Computed values

monoclinic HfZrH4S4 (C2/m, no. 12)
functional: rev-vdW-DF2
mean atomic volume: 19.8 Å³ per atom

Mg2Au3Ag4 (C2/m)
functional: EAM (force field)
mean atomic volume: 17.8 Å³ per atom

orthorhombic LuZrCoNiAl (Pmm2, no. 25)
functional: DFT (r2SCAN)
mean atomic volume: 16.6 Å³ per atom

MgAg2SnSe4 (I-42m)
functional: DFT (r2SCAN)
mean atomic volume: 27.4 Å³ per atom

tetragonal Pb4ZnCdSn2Te8 (I4/mmm, no. 139)
functional: DFT (r2SCAN)
mean atomic volume: 32.5 Å³ per atom

tetragonal Hf4ON4 (I4/m, no. 87)
functional: DFT-PBEsol
mean atomic volume: 12.1 Å³ per atom

tetragonal AuIn2 (I4/mcm, no. 140)
functional: hybrid DFT (HSE06)
mean atomic volume: 22.3 Å³ per atom
lab value: AuIn2 (Fm-3m): volume 22.91 Å³/atom (diffraction)

Sc2SeSTe (Cm)
functional: rVV10
mean atomic volume: 25.2 Å³ per atom